Computed values

Crystal	Symmetry	Case	Method	Result	lab value
rock-salt calcium selenide	Fm-3m	-	DFT-HSE06	theoretical Eg (direct) 4.03 eV	smallest direct gap = 4.9 eV (NaCl structure, 2 K, at X)
RbSnF3	Pnma	-	DFT-HSE06	theoretical Eg (direct) 4.65 eV	-
NaCaPO4	Cmcm	-	r2SCAN+U	theoretical Eg (direct) 5.57 eV	-
Rb2Te5	P212121	-	DFT-HSE06	theoretical Eg (direct) 1.09 eV	-
Li2Zr2Rh2TlSb	I-42d	-	DFT-HSE06	theoretical Eg (direct) 1.67 eV; theoretical energy gap including spin-orbit interaction 1.56 eV	-
Sn6SiO8	F-43m	-	DFT-HSE06	theoretical Eg (direct) 2.57 eV	-
MoSiP3	P-3m1	-	DFT-HSE06	theoretical Eg (direct) 1.13 eV	-
CuTa3O8	P21/c	-	DFT-HSE06	theoretical Eg (direct) 2.93 eV	-
ordered Cd0.5Zn0.5Sb2	P41	-	DFT-HSE06	theoretical Eg (direct) 1.17 eV	-
Be3CoSe4	P-43m	-	DFT-HSE06	theoretical Eg (direct) 2.78 eV; theoretical energy gap including spin-orbit interaction 2.64 eV	-
ReRu2IrSi6	Pbcn	-	DFT-HSE06	theoretical Eg (direct) 0.80 eV	-
Cr2O4F	C2/c	-	DFT-HSE06	theoretical Eg (direct) 2.88 eV	-
KGe2AsTe	P42	-	DFT-HSE06	theoretical Eg (direct) 0.98 eV	-
LiZnInWO6	R3	without spin polarization	r2SCAN+U	theoretical Eg (direct) 3.41 eV	-
gamma-gallium selenide	R3m	-	HSE06+D3	theoretical Eg (direct) 1.81 eV; theoretical energy gap including spin-orbit interaction 1.71 eV; density ρ 5.21 g/cm^3; energy relative to competing phases -85 meV atom⁻¹	band gap = 2.01 eV (295 K, photoluminescence peak), band gap = 2.0 eV; GaSe (hexagonal, layered): density = 5.03 g/cm³
ordered Ga0.25Al0.75N	Cm	-	DFT-HSE06	theoretical Eg (direct) 4.89 eV	Ga0.25Al0.75N (alloy, P63mc): band gap = 5.2 eV (film, doped, 295 K, photoluminescence)
K2GaAlO4	Pbca	-	DFT-HSE06	theoretical Eg (direct) 5.30 eV	-
VO (vanadium monoxide)	Pbcm	-	DFT-HSE06	theoretical Eg (direct) 3.50 eV	-
SiCH3	P-3	-	DFT-HSE06	theoretical Eg (direct) 2.26 eV	-
PbLa4Si3O13	P63	-	DFT-HSE06	theoretical Eg (direct) 5.97 eV	-
chalcopyrite magnesium silicon nitride	I-42d	-	r2SCAN+rVV10	theoretical Eg (direct) 4.21 eV	MgSiN2 (Pna21): smallest direct gap = 6.35 eV (film, optical transmittance)
B6O7N5H11	P21	-	HSE06+D3	theoretical Eg (direct) 6.39 eV; density ρ 1.75 g/cm^3; energy relative to competing phases 71 meV atom⁻¹	-
GaCr(BO3)2	R-3	-	DFT-HSE06	theoretical Eg (direct) 5.11 eV; theoretical energy gap including spin-orbit interaction 5.08 eV	-
MoO2Cl2	Fmm2	-	DFT-HSE06	theoretical Eg (direct) 3.36 eV; theoretical energy gap including spin-orbit interaction 3.26 eV	-
Lu2ZnS4	Fd-3m	-	DFT-HSE06	theoretical Eg (direct) 1.65 eV; theoretical energy gap including spin-orbit interaction 1.59 eV	Lu2ZnS4 (olivine type, Pnma): band gap = 3.7 eV
Ni2FeO4	Cmmm	-	DFT-r2SCAN	theoretical Eg (direct) 0.77 eV	-
K2CaSiS4	Pc	-	DFT-HSE06	theoretical Eg (direct) 4.22 eV; density ρ 2.10 g/cm^3	-
ordered Mg0.5Cd0.5Te	P-4m2	-	DFT-HSE06	theoretical Eg (direct) 2.37 eV; theoretical energy gap including spin-orbit interaction 2.08 eV	-
HgCdSnS4	I-4	-	DFT-HSE06	theoretical Eg (direct) 2.01 eV	-
LiZnSi3N5	P21	-	DFT-HSE06	theoretical Eg (direct) 5.63 eV; density ρ 3.82 g/cm^3; energy relative to competing phases 68 meV atom⁻¹	-
SrGa2O4 (strontium gallate)	P21/m	-	r2SCANh	theoretical Eg (direct) 4.90 eV; density ρ 5.75 g/cm^3; energy relative to competing phases 57 meV atom⁻¹	-
K8Al2O7	Pa-3	-	DFT-HSE06	theoretical Eg (direct) 3.38 eV	-